Simulation summary

compound; space group; method; V/N [Å³ per atom]; experiment
K2HfF6; #189; DFT (r2SCAN); 13.5; -
MoNi4; #12; DFT (PBEsol); 11.5; MoNi4 (I4/m): volume 11.66 Å³/atom (diffraction)
Sb2S2Te; R3m; SevenNet-0+D3(BJ) (machine-learned potential); 26.3; -
Sc3RhNi2Si2Ge; #6; DFT (PBEsol); 14.9; -